How well do first-principles methods describe Cs5Hg19 (I4/m)?

### Lattice constant a
| source | value | notes |
|---|---|---|
| expt. | 11.803 Å | diffraction |
| r²SCAN | 12.05 Å | calculated |

### Lattice constant c
| source | value | notes |
|---|---|---|
| expt. | 10.814 Å | - |
| r²SCAN | 11.08 Å | calculated |

### Volume
| source | value | notes |
|---|---|---|
| expt. | 31.39 Å³/atom | diffraction |
| r²SCAN+rVV10 | 31.51 Å³/atom | calculated |
| r²SCAN | 33.45 Å³/atom | calculated |